Computed values

formula & symmetry & system & theory & remark & result & experimental value \\
\hline
Pb(BF4)2 & P-4 & wavelength: 1064 & crystal optics for second-harmonic generation (r2SCAN+rVV10's bands, shifted to HSE06's gap) & - & walk-off angle ρ for the best phase-matched direction at 1064 nm 0.4 degrees; refractive-index anisotropy at 1064 nm 0.014; shortest wavelength generated by phase-matched frequency doubling 477 nm & - \\
Hf2NCl2 & P-3m1 & - & a learned potential, harmonic, on a structure that the potential relaxed and DFT didn't & - & wavenumber of the lowest-lying q = 0 optical phonon computed with an ML potential (negative for an unstable mode) 117 1/cm; highest zone-centre mode wavenumber from an ML force field neglecting LO/TO splitting 595 1/cm; lowest cell-doubling zone-boundary phonon frequency (MLIP, imaginary modes shown as negative) 13 1/cm; MLIP minimum phonon frequency ω_min (negative if imaginary, otherwise 0) 0 1/cm; highest phonon frequency from a machine-learned interatomic potential 595 1/cm; average phonon frequency from a machine-learning interatomic potential 247 1/cm & - \\
CuSi4P3 & R3m & - & HSE06 hybrid DFT & - & formation enthalpy -0.1 eV/atom & - \\
CuSnTi & P63mc, #186 & - & isotropic Eliashberg theory in PBEsol & - & isotropic Migdal–Eliashberg critical temperature 0.0 K & - \\
rock-salt SeZn & - & - & r2SCAN meta-GGA & - & D_calc 6.38 g cm⁻³; formation energy with respect to competing phases 319 meV/atom; atomisation energy per atom 2.53 eV/atom; Fermi-level density of states 0.23 per eV per atom & SeZn (F-43m): density 5.26 g/cm³ (theoretical density), cohesive energy 2.58 eV per atom (printed per chemical bond, four bonds per atom pair) \\
Ba2Bi2Sb & Imm2, #44 & - & r2SCAN+rVV10 & - & atomic volume 38 Å³/atom & - \\
AgP8I & P21/m & - & r2SCAN meta-GGA & - & conduction-band effective mass 0.27 m0 & - \\
Ba2Si & Fm-3m, #225 & - & HSE06 hybrid DFT & without LO-TO splitting & highest phonon wavenumber at q = 0 (without LO–TO splitting) 161 1/cm & - \\
F6Tl2Zr & P-3m1, #164 & - & r2SCAN+rVV10 & - & D_calc 6.79 g cm⁻³; formation energy with respect to competing phases 29 meV/atom; atomisation energy per atom 4.94 eV/atom & - \\
CuLaPdSi2 & I-4m2, #119 & - & DFT-LDA & - & atomic volume 17 Å³/atom & - \\
Na4Se4Sn & P-421c, #114 & - & at 0 K, r2SCAN+rVV10 & - & largest clamped electro-optic coefficient 2.72 pm/V; maximum n³r (clamped) 25.5 pm/V; clamped n³r/ε in the optimal direction (ε parallel to the applied field) 3.06 pm/V & - \\
Ca2NNa & P-3m1, #164 & - & DFT-LDA & - & D_calc 1.97 g cm⁻³; Fermi-level density of states 0.35 per eV per atom & - \\
BrCl8Cs3Ge3 & Cm, #8 & - & r2SCAN+rVV10 & - & D_calc 3.47 g cm⁻³; formation energy with respect to competing phases 1 meV/atom; atomisation energy per atom 3.32 eV/atom & - \\
PON & P2221 & - & HSE06 hybrid DFT & - & computed VBM–CBM gap 6.9 eV & - \\
AsBHg6O7 & R3, #146 & - & r2SCAN meta-GGA & - & D_calc 8.58 g cm⁻³; atomisation energy per atom 3.02 eV/atom & - \\
MoSb2O6 & Pc & - & r2SCAN+rVV10 & - & atomic volume 14 Å³/atom & MoSb2O6 (P-1): volume 14.05 Å³/atom (diffraction) \\